DFT results

Q: What does DFT-PBE give for CuNaO (space group #139) (-3% biaxial strain in the (100) plane)?
A: The c-axis length is 4.604 Å, the theoretical density is 3.758 g/cm3, the nearest-neighbor distance averaged over all atoms is 2.004 Å, the distance from copper to the closest atom in its first coordination shell is 1.846 Å, the maximum first-shell bond length around copper is 1.849 Å and the strain perpendicular to the (100) plane is 2.400 %.
Measurements on unstrained CuNaO (I4/mmm) find a = 8.861, c = 4.666 Å (diffraction).

Task: estimate the DFT-r2SCAN result for CuAl2-type FeZr$_2$ (+1.5% uniaxial strain along [100]).
Answer: c-axis length 5.740 Å, theoretical density 7.087 g/cm3, nearest-neighbor distance averaged over all atoms 2.681 Å, distance from zirconium to the closest atom in its first coordination shell 2.681 Å, maximum first-shell bond length around zirconium 2.721 Å and average transverse strain -0.615 %
In experiments on unstrained FeZr2 (I4/mcm), a = 6.369, c = 5.591 Å (powder X-ray diffraction).

Task: estimate the DFT-PBEsol result for Ti$_3$HfO$_8$ (space group #115) (+0.5% biaxial strain in the (100) plane).
Answer: c-axis length 9.841 Å, theoretical density 5.181 g/cm3, nearest-neighbor distance averaged over all atoms 1.962 Å, distance from hafnium to the closest atom in its first coordination shell 1.996 Å, maximum first-shell bond length around hafnium 2.167 Å and strain perpendicular to the (100) plane -0.395 %

Task: estimate the DFT-PBEsol result for ZrNbBa$_2$O$_6$ (space group #123) (-3% biaxial strain in the (100) plane).
Answer: c-axis length 8.037 Å, theoretical density 6.787 g/cm3, nearest-neighbor distance averaged over all atoms 2.177 Å, distance from zirconium to the closest atom in its first coordination shell 2.005 Å, maximum first-shell bond length around zirconium 2.106 Å and strain perpendicular to the (100) plane 1.894 %

Q: What does DFT-PBEsol give for Zr$_2$PbSrO$_6$ (space group #121) (+1% uniaxial strain along [100])?
A: The c-axis length is 8.336 Å, the theoretical density is 6.843 g/cm3, the nearest-neighbor distance averaged over all atoms is 2.194 Å, the distance from oxygen to the closest atom in its first coordination shell is 2.084 Å, the maximum first-shell bond length around oxygen is 2.097 Å and the average transverse strain is -0.260 %.

Q: What does DFT-PBEsol give for CsSnI2Br (space group P4/mmm) (Pmmm order)?
A: The c-axis length is 6.149 Å, the theoretical density is 4.480 g/cm3 and the nearest-neighbor distance averaged over all atoms is 3.218 Å.

Task: estimate the DFT-PBEsol result for InBPAs (space group P3m1) (-0.8% biaxial strain in the (10-10) plane).
Answer: c-axis length 6.342 Å, theoretical density 5.092 g/cm3, nearest-neighbor distance averaged over all atoms 2.139 Å, distance from indium to the closest atom in its first coordination shell 2.439 Å, maximum first-shell bond length around indium 2.586 Å and strain perpendicular to the (10$\bar{1}$0) plane 0.594 %

Task: estimate the DFT-PBEsol result for HgCdS$_2$ (space group #156) (-1.2% biaxial strain in the (10-10) plane).
Answer: c-axis length 6.669 Å, theoretical density 6.285 g/cm3, nearest-neighbor distance averaged over all atoms 2.525 Å, distance from sulfur to the closest atom in its first coordination shell 2.519 Å, maximum first-shell bond length around sulfur 2.545 Å and strain perpendicular to the (10$\bar{1}$0) plane 1.384 %

Q: What does DFT-r2SCAN give for Ti$_2$TaC$_2$Si (space group #187) (+0.8% uniaxial strain along [11-20])?
A: The c-axis length is 17.61 Å, the theoretical density is 7.385 g/cm3, the nearest-neighbor distance averaged over all atoms is 2.230 Å, the distance from silicon to the closest atom in its first coordination shell is 2.655 Å, the maximum first-shell bond length around silicon is 2.696 Å and the average transverse strain is -0.221 %.

Q: What does DFT-r2SCAN give for NiAs-type SnAu (+2% uniaxial strain along [11-20])?
A: The c-axis length is 5.598 Å, the theoretical density is 11.35 g/cm3, the nearest-neighbor distance averaged over all atoms is 2.838 Å, the distance from gold to the closest atom in its first coordination shell is 2.799 Å, the maximum first-shell bond length around gold is 2.887 Å and the average transverse strain is -0.875 %.
Measurements on unstrained SnAu (B8_1, P63/mmc) find a = 4.322, c = 5.522 Å. Measurements on unstrained SnAu (δ, P63/mmc) find a density of 11700 kg/m³.

Task: estimate the DFT-PBEsol result for Co$_7$Mo$_3$Nb$_2$W (space group #160) (+1.5% biaxial strain in the (11-20) plane).
Answer: c-axis length 25.73 Å, theoretical density 10.65 g/cm3, nearest-neighbor distance averaged over all atoms 2.479 Å, distance from cobalt to the closest atom in its first coordination shell 2.329 Å, maximum first-shell bond length around cobalt 2.874 Å and strain perpendicular to the (11$\bar{2}$0) plane -1.052 %

Task: estimate the DFT-PBEsol result for AlNaTe$_2$ (space group #140) (+4.5% uniaxial strain along [100]).
Answer: c-axis length 6.765 Å, theoretical density 4.504 g/cm3, nearest-neighbor distance averaged over all atoms 2.817 Å, distance from tellurium to the closest atom in its first coordination shell 2.647 Å and maximum first-shell bond length around tellurium 2.647 Å
As measured, unstrained AlNaTe2 (I4/mcm) has c = 6.71 Å.

Task: estimate the DFT-PBE result for SnSiC$_2$ (space group #115) (-0.8% uniaxial strain along [100]).
Answer: c-axis length 4.776 Å, theoretical density 5.408 g/cm3, nearest-neighbor distance averaged over all atoms 1.992 Å, distance from silicon to the closest atom in its first coordination shell 1.935 Å, maximum first-shell bond length around silicon 1.943 Å and average transverse strain 0.150 %

Q: What does DFT-PBEsol give for InCo$_2$Zr$_2$ (space group #127) (-1.5% uniaxial strain along [100])?
A: The c-axis length is 3.281 Å, the theoretical density is 8.434 g/cm3, the nearest-neighbor distance averaged over all atoms is 2.616 Å, the distance from zirconium to the closest atom in its first coordination shell is 2.621 Å, the maximum first-shell bond length around zirconium is 2.692 Å and the average transverse strain is 0.553 %.
As measured, unstrained InCo2Zr2 (P4/mbm) has a = 7.205, c = 3.316 Å (powder, X-ray diffraction).

Task: estimate the DFT-PBEsol result for Y$_2$PCl$_3$ (space group #123) (+1.5% biaxial strain in the (100) plane).
Answer: c-axis length 5.309 Å, theoretical density 3.253 g/cm3, nearest-neighbor distance averaged over all atoms 2.679 Å, distance from yttrium to the closest atom in its first coordination shell 2.655 Å, maximum first-shell bond length around yttrium 2.777 Å and strain perpendicular to the (100) plane -0.271 %

Task: estimate the DFT-PBEsol result for ZnHgSeTe (space group #160) (-3% biaxial strain in the (10-10) plane).
Answer: c-axis length 20.70 Å, theoretical density 7.118 g/cm3, nearest-neighbor distance averaged over all atoms 2.559 Å, distance from selenium to the closest atom in its first coordination shell 2.520 Å, maximum first-shell bond length around selenium 2.604 Å and strain perpendicular to the (10$\bar{1}$0) plane 3.352 %

Task: estimate the DFT-PBE result for CoPdF4 (space group Cmmm) (remark: doubtful).
Answer: c-axis length 3.221 Å and distance from fluorine to the closest atom in its first coordination shell 1.963 Å

Task: estimate the DFT-PBEsol result for YKF$_4$ (space group #166) (-3.6% uniaxial strain along [11-20]).
Answer: c-axis length 20.91 Å, theoretical density 3.653 g/cm3, nearest-neighbor distance averaged over all atoms 2.272 Å, distance from yttrium to the closest atom in its first coordination shell 2.142 Å, maximum first-shell bond length around yttrium 2.378 Å and average transverse strain 1.170 %
When unstrained YKF4 (phase not stated) is measured, the density is 3.6 g/cm³.

Task: estimate the DFT-PBEsol result for Al$_6$Pt$_6$W (space group #8) (-3% biaxial strain in the (001) plane) (remark: doubtful).
Answer: c-axis length 6.708 Å and distance from tungsten to the closest atom in its first coordination shell 2.658 Å

Task: estimate the DFT-PBEsol result for NiCoFe$_2$ (space group #99) (+0.75% uniaxial strain along [100]).
Answer: c-axis length 20.83 Å, theoretical density 8.801 g/cm3, nearest-neighbor distance averaged over all atoms 2.472 Å, distance from iron to the closest atom in its first coordination shell 2.457 Å, maximum first-shell bond length around iron 2.501 Å and average transverse strain -0.201 %

Task: estimate the DFT-PBEsol result for MoWO$_6$ (space group #139) (+0.75% biaxial strain in the (100) plane).
Answer: c-axis length 15.33 Å, theoretical density 5.638 g/cm3, nearest-neighbor distance averaged over all atoms 1.876 Å, distance from tungsten to the closest atom in its first coordination shell 1.852 Å, maximum first-shell bond length around tungsten 1.942 Å and strain perpendicular to the (100) plane -0.585 %

Q: What does DFT-PBEsol give for Zn$_3$Ba$_2$As$_2$O$_2$ (space group #139) (remark: doubtful)?
A: The c-axis length is 19.47 Å and the average distance from the Ba site to its 4 nearest neighbors is 2.704 Å.
As measured, it has c = 19.713 Å.

Task: estimate the DFT-PBEsol result for Nb$_4$C$_3$ (space group #166) (-1% uniaxial strain along [11-20]) (remark: doubtful: the cells may differ in a second way, such as a distortion that only some of them made, so their differences needn't come from the stated change).
Answer: c-axis length 30.47 Å, theoretical density 7.949 g/cm3, nearest-neighbor distance averaged over all atoms 2.173 Å, distance from niobium to the closest atom in its first coordination shell 2.141 Å, maximum first-shell bond length around niobium 2.237 Å and average transverse strain 0.290 %
In the lab, unstrained Nb4C3 (laitakarite type, R-3m) shows a = 3.14, c = 30.1 Å.

Task: estimate the DFT-r2SCAN result for V$_5$CN$_4$ (space group #166) (+1% biaxial strain in the (11-20) plane).
Answer: c-axis length 35.96 Å, theoretical density 6.092 g/cm3, nearest-neighbor distance averaged over all atoms 2.044 Å, distance from nitrogen to the closest atom in its first coordination shell 2.046 Å, maximum first-shell bond length around nitrogen 2.144 Å and strain perpendicular to the (11$\bar{2}$0) plane -0.694 %

Q: What does DFT-PBEsol give for Zn$_2$Na$_2$CSe (space group #99) (-2.4% uniaxial strain along [001]) (remark: doubtful)?
A: The c-axis length is 6.880 Å, the distance from sodium to the closest atom in its first coordination shell is 2.792 Å and the maximum first-shell bond length around sodium is 3.006 Å.

Task: estimate the DFT-PBE result for Co$_3$Ti$_3$Ge$_2$Si (space group #174) (-1.5% biaxial strain in the (10-10) plane).
Answer: c-axis length 3.708 Å, theoretical density 6.837 g/cm3, nearest-neighbor distance averaged over all atoms 2.410 Å, distance from germanium to the closest atom in its first coordination shell 2.371 Å, maximum first-shell bond length around germanium 2.659 Å and strain perpendicular to the (10$\bar{1}$0) plane 1.391 %

Q: What does DFT-PBE give for BaSrZrNbO6 (space group P4mm) (-2.4% biaxial strain in the (100) plane)?
A: The c-axis length is 8.113 Å, the theoretical density is 6.064 g/cm3, the nearest-neighbor distance averaged over all atoms is 2.191 Å, the distance from strontium to the closest atom in its first coordination shell is 2.817 Å, the maximum first-shell bond length around strontium is 2.921 Å and the strain perpendicular to the (100) plane is 1.496 %.

Q: What does DFT-PBEsol give for delafossite CuInO2 (space group R-3m) (+0.8% biaxial strain in the (11-20) plane)?
A: The c-axis length is 17.45 Å, the theoretical density is 6.331 g/cm3, the nearest-neighbor distance averaged over all atoms is 1.923 Å, the distance from indium to the closest atom in its first coordination shell is 2.188 Å, the maximum first-shell bond length around indium is 2.201 Å and the strain perpendicular to the (11$\bar{2}$0) plane is -0.809 %.
Experimentally, unstrained CuInO2 (delafossite, R-3m) has a = 3.292, c = 17.388 Å.

Q: What does DFT-PBE give for SiGe (space group #166) (-1% uniaxial strain along [11-20])?
A: The c-axis length is 19.44 Å, the theoretical density is 3.807 g/cm3, the nearest-neighbor distance averaged over all atoms is 2.392 Å, the distance from germanium to the closest atom in its first coordination shell is 2.422 Å, the maximum first-shell bond length around germanium is 2.493 Å and the average transverse strain is 0.191 %.

Q: What does DFT-PBEsol give for CuC$_6$ (space group #191) (remark: doubtful)?
A: The c-axis length is 3.824 Å.

Q: What does DFT-PBE give for BiNaH$_6$ (space group #148)?
A: The c-axis length is 14.93 Å, the theoretical density is 3.551 g/cm3, the nearest-neighbor distance averaged over all atoms is 1.961 Å, the distance from bismuth to the closest atom in its first coordination shell is 1.914 Å and the maximum first-shell bond length around bismuth is 1.914 Å.

Q: What does DFT-PBE give for Bi$_2$O$_3$ (space group #167) (remark: doubtful)?
A: The c-axis length is 14.38 Å.